Calculated properties

Compound  Symmetry  Case  Method  Result
Li$_{4}$Sr$_{3}$Si$_{2}$N$_{6}$  C2/m  -  PBEsol ΔSCF, scaled to measurement  estimated position of the lowest-energy 4f–5d absorption of trivalent cerium 1.80 eV
W$_{3}$Al  P4/mmm  (110) surface  the study of adsorption in HSE06+D4 (starting from r2SCAN's structures)  E$_{ads}$(H) from HSE06+D4 -1.12 eV